Computed values

hexagonal WSi$_2$ | DFT (PBEsol) | minimum optical phonon frequency ω$_{min}$ at the Γ point (imaginary modes negative) 154.8 cm^-1
orthorhombic In$_5$PSb$_4$ (Imm2, orthorhombic) | DFT (PBEsol) | ΔH$_f$ -0.08 eV per atom
Cu3CeBi2 (P-3m1, #164) | DFT-LDA | density of states N(E) averaged over approximately E$_F$ ± 0.2 eV 1.604 states/eV per atom | spin polarisation in the vicinity of the Fermi level 86.72 % | max. atomic spin moment m$_s$ 0.808 μ_B
Pt4Ni (C2/m) | optPBE-vdW | density of states N(E) averaged over approximately E$_F$ ± 0.4 eV 1.479 states/eV per atom | spin polarisation in the vicinity of the Fermi level -18.70 % | max. atomic spin moment m$_s$ 0.803 μ_B
MoP (Cmcm) | r2SCAN meta-GGA | average volume per atom 14.0 Å³/atom [measured: MoP (P-6m2): volume 14.35 Å³/atom (diffraction)]
Hf2TiS6 (P-3m1), +2% biaxial strain in the (0001) plane, other dimensions held | HSE06+D3 | calculated minimum direct band gap 1.436 eV | E$_{strained}$ − E$_{unstrained}$ 8.497 meV per atom | direction-averaged in-plane stress σ$_{ip}$ (positive for tension) 3.210 GPa
tetragonal TiYSe (P4/nmm, tetragonal) | r2SCAN meta-GGA | total magnetic moment per atom 0.27 Bohr magnetons per atom
Ti4CP2N (P-3m1) | HSEsol | calculated energy band gap 0.00 eV
tetragonal AlInZr$_2$ (P4/mmm, tetragonal), ε$_{biax}$ = -1% in the (100) plane | HISS | minimum optical phonon frequency ω$_{min}$ at the Γ point (imaginary modes negative) 109.0 cm^-1
tetragonal Mo$_5$W$_2$Nb (I4/mmm, tetragonal) | PBEsol+DMFT | max. long-lived d moment (PM state) 0.046 μ_B | maximum equal-time d-shell moment 1.749 μ_B | mass enhancement m*/m 1.075
tetragonal ZnMgSr$_2$ (P4/mmm, tetragonal), +1.12% shear deformation between [100] and [001] | HSE06 hybrid DFT (remark: without LO-TO splitting) | highest optical phonon frequency at Γ 160 cm^-1
orthorhombic V$_2$N (Pnnm, orthorhombic) | DFT (PBEsol) | ΔH$_f$ -1.11 eV per atom [measured: V2N (P-31m): formation enthalpy -264.5 kJ/mol, or -0.9138 eV/atom (298 K)]